{"formula": "monoclinic ordered Fe2Al0.5Ga0.5B2", "sg": "C2/m", "xc": "PBEsol+DMFT", "largest paramagnetic-state d-shell local moment at long times [μ_B]": 0.728, "largest unscreened (instantaneous) d-shell local moment [μ_B]": 1.805, "QP mass enhancement": 2.198}
{"formula": "CaMgS2", "sg": "P4/mmm", "xc": "LDA", "remark": "doubtful: it includes the strain energy of another functional's geometry", "ΔE (vs. R-3m phase) [meV atom⁻¹]": 48.67}
{"formula": "AuGeTe4", "sg": "C2/m", "case": "-2.4% biaxial strain in the (010) plane", "xc": "PBEsol", "minimum optical phonon frequency ω_min at the Γ point (imaginary modes negative) [1/cm]": 44.90}
{"formula": "Pd3FeCu2", "sg": "P4/mmm", "xc": "HSEsol", "average volume per atom [Å3/atom]": 13.2}
{"formula": "monoclinic SrY2F8 (strontium yttrium fluoride)", "sg": "C2/m", "xc": "HSE06", "computed band gap E_g [eV]": 9.41}
{"formula": "tetragonal intermetallic Sc2RhPt", "sg": "P4/mmm", "xc": "LDA", "N(E) within ~0.2 eV of E_F [states/eV per atom]": 0.566, "average electron speed at the Fermi level [10⁵ m/s]": 5.228}
{"formula": "pseudocubic Si3P4", "sg": "P-43m", "case": "+0.75% biaxial strain in the (110) plane", "xc": "r2SCAN", "elastic strain energy [meV atom⁻¹]": 1.219, "average in-plane stress (tensile positive) [GPa]": 1.423}
{"formula": "triclinic As3 Ga1 In5 P1 Sb2", "sg": "P1", "case": "+2.4% biaxial strain in the (010) plane", "xc": "PET-MAD-S 1.6 (machine-learned potential)", "average volume per atom [Å3/atom]": 29.5}
{"formula": "trigonal In2S (indium sulfide)", "sg": "P-3m1", "xc": "PBEsol", "N(E) within ~0.2 eV of E_F [states/eV per atom]": 0.309, "average electron speed at the Fermi level [10⁵ m/s]": 9.026}
{"formula": "monoclinic ordered Mg0.5Cd0.5SiSbP", "sg": "C2", "xc": "HISS+SOC", "remark": "doubtful: it includes the strain energy of another functional's geometry", "ΔE_mix vs. I-4 MgCdSi2P4 and I-4 MgCdSi2Sb4 [meV atom⁻¹]": 60.04}
{"formula": "tetragonal intermetallic Pd3Cu", "sg": "I4/mmm", "xc": "PET-MAD-S 1.6 (machine-learned potential)", "average volume per atom [Å3/atom]": 14.2}
{"formula": "trigonal Li2BaTe2 (lithium barium telluride)", "sg": "P-3m1", "xc": "HSE06", "computed band gap E_g [eV]": 2.87}
{"formula": "monoclinic Mg1 Mn3 S1 Se1 Te2", "sg": "Pm", "xc": "MACE-MPA-0 (machine-learned potential)", "remark": "not the ground state", "average volume per atom [Å3/atom]": 28.6}
{"formula": "Sc4TiVPt6", "sg": "C2/m", "xc": "AM05", "remark": "doubtful: it includes the strain energy of another functional's geometry", "E_f [eV per atom]": -0.92}
{"formula": "Heusler ZrPd2In", "xc": "HSE06", "remark": "without LO-TO splitting", "highest optical phonon frequency at Γ [1/cm]": 167}
{"formula": "tetragonal ordered Hf0.5Ti0.5IrAgGa", "sg": "P-4m2", "xc": "PBEsol", "minimum optical phonon frequency ω_min at the Γ point (imaginary modes negative) [1/cm]": 60.41}
{"formula": "hexagonal Ca2 I1 N1", "sg": "P63/mmc", "case": "+1% biaxial strain in the (10-10) plane", "xc": "HSE06", "computed direct band gap [eV]": 3.414}
{"formula": "Y4BiP2Se", "sg": "P2/m", "xc": "MACE-MPA-0 (machine-learned potential)", "E_f [eV per atom]": -1.51}
{"formula": "monoclinic Ge2 Pb3 Si2 Sn1", "sg": "C2", "xc": "PBEsol", "N(E) within ~0.4 eV of E_F [states/eV per atom]": 0.185, "ΔE_mix vs. I212121 Sn2GeSi and I212121 Pb2GeSi [meV atom⁻¹]": 0.396}
{"formula": "cubic Sr4Au4Bi3Sb (strontium gold bismuth antimonide)", "sg": "P-43m", "xc": "MACE-MPA-0 (machine-learned potential)", "average volume per atom [Å3/atom]": 30.6}
{"formula": "hexagonal NaCaLuH6 (sodium calcium lutetium hydride)", "sg": "P-6", "case": "at 2.5 GPa", "xc": "mBEEF", "computed direct band gap [eV]": 4.279}
{"formula": "cubic intermetallic BaSrAgBi", "sg": "F-43m", "xc": "PET-OMat-S (machine-learned potential)", "average volume per atom [Å3/atom]": 35.9}
{"formula": "WMoGe2Si2", "sg": "Amm2", "xc": "r2SCAN", "E_f [eV per atom]": -0.16}
{"formula": "ScGa4AlN6", "sg": "P3m1", "xc": "DD-RSH-CAM", "computed band gap E_g [eV]": 3.77}
{"formula": "hexagonal W3N (tungsten nitride)", "sg": "P6322", "xc": "r2SCAN", "phonon-limited in-plane resistivity ρ_ab at room temperature [μΩ·cm]": 55.94, "phonon-induced electrical resistivity in the c direction at room temperature [μΩ·cm]": 48.23, "λ": 0.883, "electron mean free path λ (300 K) [nm]": 2.511}
{"formula": "CuAu-ordered In0.5Ga0.5P", "sg": "P-4m2", "xc": "LDA", "computed direct band gap [eV]": 0.714, "experiment": "In0.5Ga0.5P (alloy, F-43m): band gap = 1.9 eV (295 K)"}
{"formula": "tetragonal MgAl2Se4 (magnesium aluminum selenide)", "sg": "P-42m", "xc": "LDA", "conduction-band effective mass [m_0]": 0.23}
{"formula": "orthorhombic CaMg2Se3 (calcium magnesium selenide)", "sg": "Immm", "case": "on the lattice of CaMg2S3", "xc": "HSE06+BSE", "index of refraction at 589 nm (excitons included)": 2.667}
{"formula": "Cs3La3Te5S", "sg": "Cm", "xc": "MACE-MPA-0 (machine-learned potential)", "average volume per atom [Å3/atom]": 42.9}
{"formula": "rhombohedral ordered Si0.3Ge0.7", "sg": "R3m", "case": "-2% biaxial strain in the (0001) plane", "xc": "GFN1-xTB (tight binding)", "elastic strain energy [meV atom⁻¹]": 9.483, "average in-plane stress (tensile positive) [GPa]": -3.285}
{"formula": "MoCuNi2", "sg": "I4/mmm", "xc": "WC", "N(E) within ~0.2 eV of E_F [states/eV per atom]": 1.121, "average electron speed at the Fermi level [10⁵ m/s]": 1.955}
{"formula": "cubic ZrRhSb (zirconium rhodium antimonide)", "sg": "F-43m", "case": "+1.5% biaxial strain in the (110) plane, other dimensions held", "xc": "DD-RSH-CAM", "computed band gap E_g [eV]": 1.23}